Formula & Space group & Case & Functional & Remark & net magnetization [μ_B/atom] & expt. \\
\hline
FeNiB₂ & - & (010) surface slab, slab thickness of about 7 Å, indexed in the ordered cell, Fe atoms nearest the surface replaced with Pd & PBEsol & - & 0.08 & - \\
Sr2WCrO6 & P4/mmm & - & SCAN & - & 0.26 & - \\
Pd₂Ni₃ & - & (100) surface slab, approx. thickness: 7 Å, orientation: {211} (parent cubic basis) & PBEsol & - & 0.59 & - \\
ramsdellite MnO2 & Pnma & (100) surface, 18.1 Å film & r2SCAN & not the ground state & 1.00 & - \\
CuAu-type NiPt & - & - & LDA & - & 0.52 & Ni0.5Pt0.5 (alloy, Fm-3m): saturation moment per atom = 0.22 μB (average moment per atom) \\
CoAg & #166 & (112̄0) surface plane, t_film = 6.8 Å & WC & - & 0.91 & - \\
Co4SiGe3 & Im-3m & - & PBEsol & - & 0.31 & - \\
Mn₃Ga & #194 & - & LDA & - & 0.53 & Mn3Ga (D022, I4/mmm): saturation moment per atom = 0.26 μB \\
ReWS₃Se & #156 & - & LAK & - & 0.17 & - \\
YTiSi & #129 & (100) surface plane, t_film = 4.0 Å & PBE & doubtful & 0.40 & - \\
MnCoSi & #62 & - & r2SCAN & - & 1.23 & - \\
MnCo & Pm-3m & (110) surface, 4.0 Å film & optB86b-vdW & - & 1.89 & - \\
alpha-TiCl₃ & - & isolated sheet, 1-layer & optB86b-vdW & - & 0.25 & - \\
MnFeCl₄ & #12 & isolated sheet, 2L & PBE & - & 1.50 & - \\
KCrSb₂S₇ & #5 & - & PBE & - & 0.27 & - \\
FeCoSn₂ & #191 & - & LDA & - & 0.40 & - \\
SrEuTi₂O₆ & #225 & - & PBEsol & - & 0.68 & - \\
Fe₂Mn & #164 & - & PBEsol & not the ground state; doubtful & 0.36 & - \\
fcc Fe & Fm-3m & - & PW91 & - & 0.96 & Fe (fcc, Fm-3m): saturation moment per atom = 2.5 μB (film, metastable fcc, epitaxial, high-spin, lattice constant 3.65 A) \\
Fe₂PtNi & #47 & (110) surface plane, t_film = 8.5 Å & LDA & - & 1.62 & - \\
FeCoB & #69 & - & PBE & - & 0.97 & - \\
FeW₇Ni₂ & #38 & - & PBEsol & - & 0.20 & - \\
EuZn₂PAs & #156 & - & r2SCAN & - & 1.40 & - \\
MnGaGe & #129 & (100) surface plane, t_film = 9.9 Å & PBE & - & 0.79 & - \\
CoNiCu & #44 & (100) surface plane, t_film = 6.2 Å & optB88-vdW & - & 0.78 & - \\
FeAsTe3 & - & sheet & RPBE & - & 0.15 & - \\
CoAgAl & #156 & (112̄0) surface plane, t_film = 7.0 Å & PBEsol & - & 0.48 & - \\
B2 CoFe & #221 & - & PBE & - & 2.23 & saturation moment per atom = 2.5 μB (0 K) \\
beta-MnB & - & - & PBE & - & 0.92 & saturation moment per atom = 0.96 μB (extrapolated to 0 K) \\
Co & #225 & (001) surface plane, t_film = 15.8 Å & WC & - & 1.69 & - \\
Mn2CoNiP2 & P21/m & (010) surface, 3.4 Å film & revPBE & - & 1.21 & - \\
CrTiHfN₃ & #44 & - & optB88-vdW & - & 0.35 & - \\